DFT results

compound; symmetry; case; functional; remark; result; measured
Al1 C2 Ge1 Nb4; P-6m2; (11-20) slab, d_slab = 7.9 Å; DFT-PBEsol; -; specific surface energy 2.7 J m⁻²; -
Ba3SiO5; I4/mcm; Zn substituting for Si, 1 in 4; DSH; -; "theoretical largest eigenvalue gap in the neighborhood of the Fermi level 4.025 eV; theoretical E_gap (HOMO-LUMO) 2.229 eV; total magnetic moment per cell 2 μB; largest atomic spin magnetic moment 0.498 μB"; -
As1 Ga3 In4 P6; Imm2; point defect Sn_P (site 6 of 6), 1 of 12 replaced; AM05; doubtful: it includes the strain energy of another functional's geometry; substitution energy 1.6 eV; -
Sc1 Se7 Y4; Cm; neutral point defect V_Se (site 4 of 7), simulation box of 36 atoms; DFT-PBEsol; -; density of states within about 0.4 eV of the Fermi energy 0.303 states/eV per atom; -
Ag2 Mg1 S4 Si1; I-42m; (1 0 0) slab, d_slab = 5.5 Å; DFT-PBEsol; -; conduction band minimum below the vacuum level 3.4 eV; -
Ag1 Sb1 Sn1; F-43m; (1 1 0) slab, d_slab = 7.1 Å; HISS; -; conduction band minimum below the vacuum level 4.3 eV; -
Ge4 La3 Pd2 Pt2; Immm; -; DFT-PBEsol; -; density of states within about 0.4 eV of the Fermi energy 0.673 states/eV per atom; -
Ga1 Te1; R-3m; 2D slab, 1 ML; HSE06+D3; -; theoretical smallest direct gap 2.467 eV; Ga1 Te1 (P63/mmc): smallest direct gap = 1.45 eV (film, optical transmission)
In1 Ni3 S2 Sn1; R-3m; neutral point defect Sn_In, simulation box of 28 atoms; DFT-PBEsol; -; density of states within about 0.4 eV of the Fermi energy 0.502 states/eV per atom; -
As2 Ir1 La1 Pd1; P4/nmm; point defect Pb_As (5-fold site), 1 of 16 replaced; r2SCAN+rVV10+SOC; doubtful: the differences between the cells may be largely numerical noise or rounding; density of states within about 0.4 eV of the Fermi energy 0.423 states/eV per atom; -
Al4 As2 P1 Sb1; I-42m; (1 0 0) slab, d_slab = 8.6 Å; SG4; -; theoretical band-gap energy 0.0 eV; -
Ag1 Au7 In2 Sn2; C2/m; point defect Sb_Sn, 1 of 4 replaced; PET-OMat-S (machine-learned potential); -; substitution energy 0.3 eV; -
Lu2 O7 Zr2; C2/m; (1 1 0) slab, d_slab = 10.9 Å; DFT-HSE06; -; theoretical smallest direct gap 5.025 eV; -
CuAl2-type Ta2Ni; -; point defect Au_Ni, 1 of 8 replaced; DFT-r2SCAN; -; density of states within about 0.4 eV of the Fermi energy 0.807 states/eV per atom; -
Pd14ZnAs; Amm2; -; DFT-PBEsol; -; density of states within about 0.4 eV of the Fermi energy 1.172 states/eV per atom; -
Ca1 Pb2 S4 Sn1; P2/m; -; DFT-PBEsol; -; bulk modulus 60 GPa; -